Calculated properties

orthorhombic MgNiF4 (magnesium nickel fluoride) [Cmmm, #65]; GGA-PBE; V/N: 11.4 Å3/atom
tetragonal Pb2FeNbO6 (lead iron niobium oxide) [P4/mmm, #123], shear strain of +4.5% between the [001] and [100] directions; GGA-PBEsol; calculated band gap E_g: 0.00 eV; vs experimental value: unstrained PbFe0.5Nb0.5O3 (perovskite, Cm): band gap 2.55 eV (powder, UV-Vis spectroscopy)
orthorhombic CaPbHf2O6 (calcium lead hafnium oxide) [Amm2, #38]; r²SCAN; unit-cell parameter a: 4.094 Å; length of lattice vector b: 8.072 Å; lattice parameter c: 8.186 Å; ρ_calc: 8.597 g/cm³; mean NN distance: 2.125 Å; min. Hf–1NN distance: 2.005 Å
Hf2NbO6 [P-3m1]; SevenNet-l3i5 (machine-learned potential); V/N: 10.8 Å3/atom
tetragonal LaNbO4 (lanthanum niobium oxide) [P-4m2, #115]; LDA; harmonic average of the effective mass of holes over crystal directions: 4.695 m0
hexagonal ZnGeN2 [P-6m2, #187]; PBE+D3(BJ); V/N: 13.0 Å3/atom; vs experimental value: ZnGeN2 (Pna21): volume 11.40 Å³/atom (diffraction)
MoSeTe, nanosheet, ε_biax = +1.5% in plane; GGA-PBE (remark: without LO-TO splitting); highest optical phonon frequency at Γ: 311 cm⁻¹
orthorhombic intermetallic TiCoCu2 [Pmmm, #47], +1.5% [100] uniaxial strain; GGA-PBE; V/N: 12.6 Å3/atom
tetragonal Bi2OSI2 [P-4m2, #115]; rev-vdW-DF2; m_e*: 0.20 m0
Cd3MgZn2O6 [P31m], -1% uniaxial strain along [11-20]; MACE-MPA-0 (machine-learned potential); strain energy: 0.372 meV/atom; uniaxial stress (tension positive): -0.815 GPa
orthorhombic AlBNAs [Pmm2, #25]; PBE+D3(BJ); V/N: 12.1 Å3/atom
tetragonal ScSi2TaO8 [I-4m2, #119], (110) in-plane biaxial strain of +1.5%, no out-of-plane cell relaxation; GGA-PBEsol; static k value: 14.8
HfTi2VS8 [Pmmm], +1% biaxial strain in the (100) plane; GGA-PBE; longest Ti bond length in the first coordination shell: 2.628 Å; lattice strain perpendicular to the (100) planes: -1.074 %
wurtzite AlN; revPBE; V/N: 10.8 Å3/atom; vs experimental value: volume 10.43 Å³/atom (diffraction)
β-NaFeO2-type LiInSe2, biaxial ε_∥ = -2%, (010) plane; WC; calculated band gap E_g: 1.65 eV; vs experimental value: unstrained LiInSe2 (Pna21): band gap 2.83 eV (298 K)
trigonal intermetallic CaMg2Bi2 [P-3m1, #164], biaxial ε_∥ = -0.5%, (0001) plane; GGA-PBEsol; unit-cell parameter a: 4.710 Å; lattice parameter c: 7.623 Å; ρ_calc: 5.745 g/cm³; mean NN distance: 2.978 Å; min. Mg–1NN distance: 2.905 Å; longest Mg bond length in the first coordination shell: 2.975 Å; vs experimental value: unstrained CaMg2Bi2 (Al2CaSi2 type, P-3m1): density 5.8 g/cm³ (direct density measurement); unstrained CaMg2Bi2 (CaAl2Si2 type, trigonal, P-3m1): a = 4.733, c = 7.678 Å (300 K, neutron powder diffraction)
tetragonal Sr2SbTaO6 [P4/mmm, #123], external pressure of 8 GPa; WC (remark: doubtful); electronic DOS in a window of about ±0.2 eV centered on the Fermi energy: 0.182 states/eV per atom
tetragonal SnGe5N8 [I-4, #82]; TASK; m_e*: 0.22 m0
tetragonal B2PN [P-4m2, #115], biaxial ε_∥ = -1.6%, (001) plane; PBE+D3 (remark: without LO-TO splitting); highest optical phonon frequency at Γ: 932 cm⁻¹
tetragonal intermetallic TiNbCu3 [I4mm, #107], biaxial ε_∥ = +1.5%, (001) plane; GGA-PBEsol; lattice strain perpendicular to the (001) planes: -1.945 %
tetragonal HfZrO4 (hafnium zirconium oxide) [P-4m2, #115], uniaxial ε_[001] = +3%, ε_⊥ = 0; HSE06@PBE; calculated lowest direct bandgap: 6.394 eV
HfZrNbN3 [P3m1]; SCAN; calculated band gap E_g: 0.00 eV
B1 LaS, biaxial ε_∥ = -1%, (001) plane; GGA-PBE; V/N: 24.9 Å3/atom; vs experimental value: unstrained LaS (Fm-3m): volume 24.24 Å³/atom (diffraction)
trigonal Fe5NiTe6 (iron nickel telluride) [P-3m1, #164]; WC; magnetization M: 0.79 μB/atom
3R-MoSe2 [R3m, #160], biaxial ε_∥ = +1%, (0001) plane; HSE06@PBE; calculated band gap E_g: 1.12 eV; vs experimental value: MoSe2 (3-layer polytype, R3m): optical gap 1.51 eV (nanostructure, 2 layers, photoluminescence)
fcc CrH2; r²SCAN (remark: not the ground state; doubtful); formation energy: 0.00 eV per atom
orthorhombic ScGaZnO4 (scandium gallium zinc oxide) [Imma, #74]; SevenNet-0 (machine-learned potential); V/N: 11.6 Å3/atom
trigonal Cd4As2S [P3m1, #156], biaxial ε_∥ = -3%, (0001) plane; GGA-PBEsol; V/N: 27.4 Å3/atom
monoclinic La4N3F3 [P2/m, #10], biaxial ε_∥ = -1.5%, (001) plane; PET-MAD-S 1.6 (machine-learned potential); V/N: 17.4 Å3/atom
triclinic BaScV2O6 (barium scandium vanadium oxide) [P-1, #2]; PBE+U; unit-cell parameter a: 5.459 Å; length of lattice vector b: 5.725 Å; lattice parameter c: 7.884 Å
MgGeN2 [P3m1], +1% biaxial strain in the (0001) plane; PET-MAD-S 1.6 (machine-learned potential); V/N: 12.2 Å3/atom
Al2PN [R3m]; PET-OMat-S (machine-learned potential); VRH shear modulus G: 60.21 GPa; Young's modulus (Voigt–Reuss–Hill average): 152.8 GPa; C11: 183.0 GPa; C12: 52.16 GPa; C13: 69.38 GPa; C33: 261.8 GPa